Computed values

* ordered Si0.5Ge0.25Sn0.25 (R3m): GGA-PBE a 4.112 Å, cell length c 20.34 Å, ρ_calc 4.140 g/cm³, mean nearest-neighbour (NN) spacing 2.477 Å, distance from germanium to the closest atom in its first coordination shell 2.421 Å, first-shell Ge bond distance (max.) 2.589 Å
* CsRbHfCl6 (F-43m): GGA-PBE ρ_calc 3.421 g/cm³, mean nearest-neighbour (NN) spacing 2.747 Å, a 10.58 Å, Hf-site bond length averaged over the 6 nearest neighbours 2.463 Å
* Mo3ReS8 (P-6m2): r²SCAN (remark: doubtful: it includes the strain energy of another functional's geometry) heat of formation -0.8 eV per atom
* Sr10Ge3Si3 (F222): GGA-PBE (remark: doubtful) density of states within about 0.4 eV of the Fermi energy 0.441 states/eV per atom
* WTi3Si3Ge (Pm), +2.4% biaxial strain in the (001) plane: PET-OMat-S (machine-learned potential) mean atomic volume 16 Å³ per atom
* C49 HfSi2 (Cmcm): SevenNet-0 (machine-learned potential) mean atomic volume 16 Å³ per atom [observed: volume 16.23 Å³/atom (diffraction)]
* cobalt monogermanide (CoGe) (R-3m), -0.5% biaxial strain in the (11-20) plane: PET-OMat-S (machine-learned potential) mean atomic volume 13 Å³ per atom
* VSeTe (P-6m2), on the lattice of MoSeTe: GGA-PBE magnetic moment 0.3 μB per atom
* MoNbCN (P3m1), -1.2% biaxial strain in the (0001) plane: AM05 density of states within about 0.2 eV of the Fermi energy 0.259 states/eV per atom, E(ε) − E(0) 6.750 meV/atom, mean in-plane stress (negative in compression) -8.611 GPa
* Ti2NbTa3C6 (C2), at 20 GPa: GGA-PBE first-shell C bond distance (max.) 2.210 Å, relative change in volume ΔV/V0 -5.795 %
* 14H-silicon carbide, -3.6% biaxial strain in the (0001) plane: GFN1-xTB (tight binding) conduction-band effective mass 0.63 m₀ [observed: unstrained SiC (alpha, wurtzite, P63mc): electron mass 0.6 m_e (300 K)]
* NbTa3Hf2N6 (P-6m2): SevenNet-l3i5 (machine-learned potential) min. optical phonon freq. at Γ (imag. as negative) 55.97 cm⁻¹
* cubic perovskite LAO, +1.6% uniaxial strain along [111]: PW91 theoretical Eg (direct) 3.571 eV [observed: unstrained LaAlO3 (R-3c): band gap 5.6 eV (single crystal, optical measurement)]
* B2AsSb (R3m), +1% uniaxial strain along [0001]: GGA-PBEsol mean transverse normal strain -0.123 %
* MoHfN2 (P-3m1), -4.5% biaxial strain in the (0001) plane: GGA-PBE mean atomic volume 10 Å³ per atom
* Zn6Se3TeS2 (P2): HSE06@PBE theoretical VBM–CBM gap 1.2 eV
* Ta2HfSrO8 (Cm): GGA-PBEsol mean atomic volume 13 Å³ per atom
* copper diselenite (CuSe2O5) (C2/c), -0.75% biaxial strain in the (010) plane: SevenNet-0+D3(BJ) (machine-learned potential) (remark: not the ground state) mean atomic volume 13 Å³ per atom [observed: unstrained CuSe2O5 (C2/c): volume 13.97 Å³/atom (292 K, diffraction)]
* titanium mononitride (TiN), +3% biaxial strain in the (001) plane: r²SCAN (remark: without LO-TO splitting) highest optical phonon frequency at Γ 546 cm⁻¹
* SnHfS4, 2D slab: r²SCAN (remark: doubtful: it includes the strain energy of another functional's geometry) heat of formation -1.1 eV per atom
* KTO (KTaO3) (Pm-3m), +0.8% biaxial strain in the (001) plane: PBE0@PBE theoretical VBM–CBM gap 4.5 eV [observed: unstrained KTaO3 (cubic perovskite, Pm-3m): band gap 3.65 eV (77 K, second of two analyses of same data, Faraday effect)]
* SbVSe4, 2D slab, +0.8% uniaxial strain in its plane, at right angles to a shortest lattice vector: DFT-LDA E_vac − EF 5.3 eV
* BiFeO3 (Pm-3m): GGA-PBE mean atomic volume 11 Å³ per atom [observed: BiFeO3 (R3c): volume 12.47 Å³/atom (295 K, diffraction)]
* rock-salt ZnO (Fm-3m), -1.6% biaxial strain in the (001) plane: GGA-PBEsol mean atomic volume 10 Å³ per atom [observed: unstrained ZnO (P63mc): volume 11.90 Å³/atom (293 K, diffraction)]
* CaCuP (P-62m): r²SCAN mean atomic volume 17 Å³ per atom
* NiIr2TiSi4 (Pm), +1.12% shear strain between [100] and [010]: revTPSS theoretical VBM–CBM gap 0.0 eV
* ZrIn8 (I4/mmm): PET-OMat-S (machine-learned potential) elastic constant C11 22.01 GPa, elastic constant C12 64.82 GPa, elastic constant C13 33.12 GPa, elastic constant C33 44.90 GPa, elastic constant C44 -24.73 GPa
* PbSi7C8 (P3m1): GGA-PBE theoretical VBM–CBM gap 0.2 eV
* Al2GaInO6 (R3): PBE+D3(BJ) (remark: doubtful: it includes the strain energy of another functional's geometry) heat of formation -2.3 eV per atom
* TiO2 (Fm-3m), on the lattice of ZrO2: GGA-PBEsol theoretical VBM–CBM gap 0.9 eV [observed: unstrained TiO2 (anatase, I41/amd): band gap 3.2 eV (bulk)]
* Ti4CuLiS8 (F-43m): r²SCAN (remark: doubtful: it includes the strain energy of another functional's geometry) heat of formation -1.5 eV per atom
* RuTaO4 (P21/c): GGA-PBE mean atomic volume 10 Å³ per atom